Simulation summary

GeSi2O6 (C222), -1.6% biaxial strain in the (010) plane / rigid-ion Morse (force field) / volume: 15 Å³/atom
SiO2 (P6_222), -4.5% [1-100] uniaxial strain / GGA-PBE / electron effective mass: 0.52 m_e [experiment: SiO2 (amorphous): electron mass = 0.5 m_e (film, tunnelling effective mass, thermally grown thin oxide, Fowler-Nordheim tunnelling)]
Pb3ZrTi2O9 (Pm), +4.5% shear strain between [100] and [010] / r²SCAN (remark: doubtful) / hole mass (harmonic mean over directions): 0.567 m_e
Hf3N4 (Fd-3m) / GGA-PBEsol / lattice constant a: 8.990 Å / density: 10.82 g/cm³ / mean distance to the nearest neighbour: 2.099 Å [experiment: Hf3N4 (cubic (c-Hf3N4), I-43d): density = 13.06 g/cm³]
ordered Mg0.5Zn0.5Se (R-3m) / r²SCAN (remark: doubtful) / hole mass (harmonic mean over directions): 0.572 m_e
Cd2SO (P4/mmm), (110) in-plane biaxial strain of -1% / r²SCAN / lattice constant a: 3.649 Å / lattice constant c: 4.984 Å / density: 6.829 g/cm³ / mean distance to the nearest neighbour: 2.492 Å / shortest distance from O to its first shell of neighbours: 2.492 Å / longest distance from O to its first shell of neighbours: 2.605 Å
CdZn3S2Se2 (P3m1), -3.6% biaxial strain in the (0001) plane, other dimensions held / WC / hole mass (harmonic mean over directions): 0.325 m_e / energy relative to the unstrained cell: 29.53 meV/atom / mean in-plane stress, positive in tension: -6.272 GPa
Sc4InN5 (R-3m) / r²SCAN / volume: 12 Å³/atom
InGa2AlO6 (R3) / GGA-PBE / electron effective mass: 0.24 m_e
Cs2HgGeBr6 (P4/mmm) / GGA-PBE / volume: 36 Å³/atom
SnO2 (P6_3mc), (0001) in-plane biaxial strain of +1.5% / PBE+D3(BJ) (remark: without LO-TO splitting) / highest zone-center phonon: 520 cm-1 [experiment: unstrained SnO2 (rutile, P42/mnm): highest zone-centre phonon = 779.2 cm⁻¹ (powder, Raman)]
ordered W0.25Mo0.75Se2 (Pmm2), constrained to the WMo3S8 lattice / r2SCAN+rVV10 / calculated band gap: 0.7 eV